Calculated properties

[PBEsol] GeSiN₂O(010) surface (Cc, No. 9), 5.6 Å thick layer: EA = 4.3 eV
[PBE] NiAs-type CrTe (P63/mmc), (11-20) surface, 8.3 Å film: γ_surf = 0.4 J m⁻²
[r²SCAN+rVV10] Pd2Au3Ag (C2/m), (100) surface, 11.6 Å film (remark: doubtful): N(E) within ~0.2 eV of E_F = 0.393 states/eV per atom
[PBEsol] B2 FeCo(110) surface (Pm3̄m, No. 221), 8.0 Å thick layer: work function Φ = 4.2 eV
[MACE-MPA-0+D3(BJ) (machine-learned potential)] AgBiS₂ (silver bismuth sulfide) (R3̄m, No. 166): volume = 22 Å3/atom [experiment: AgBiS2 (P-3m1): volume = 22.79 Å³/atom (diffraction)]
[LDA] zinc-blende gallium arsenide(110) surface (F4̄3m, No. 216), 22.0 Å thick layer: ionization potential = 5.1 eV [experiment: ionisation energy = 5.47 eV (single crystal, (110) face, cleaved surface, photoelectric yield spectra)]
[PBE+D3(BJ)] ScCuAsCl (R3m, No. 160), isolated sheet, 2L: mean NN distance = 2.464 Å, vertical height h between the lowest and highest atoms = 10.99 Å, mean spacing of neighbouring layers = 7.019 Å
[PBE] Ti₂HfN₃ (P3̄m1, No. 164), neutral Ti(Hf), 24-atom host supercell: average outward displacement of the defect's nearest neighbors = -0.025 Å, largest displacement magnitude among host-lattice atoms = 0.048 Å
[PBEsol] ZnCuO₂ (P3m1, No. 156), neutral Cu(Zn), 36-atom host supercell: N(E) within ~0.4 eV of E_F = 0.692 states/eV per atom
[PET-MAD-S 1.6 (machine-learned potential)] trigonal Te (P3121), neutral Te vacancy, 27-atom cell, from the pure elements: defect formation enthalpy ΔH_f = 0.9 eV [experiment: Te (P3121): vacancy formation energy = 0.8 eV (single crystal, approximate, from quenched-in acceptor concentration attributed to vacancies, quenching)]
[optB88-vdW] InGaSe2 (P63mc), sheet, 3 layers (remark: doubtful): hole effective mass (harmonic mean over directions) = 1.595 m₀
[r2SCAN] Nb₃Ta₂CN₄(110) surface (I4/mmm, No. 139), 6.6 Å thick layer: work function Φ = 3.0 eV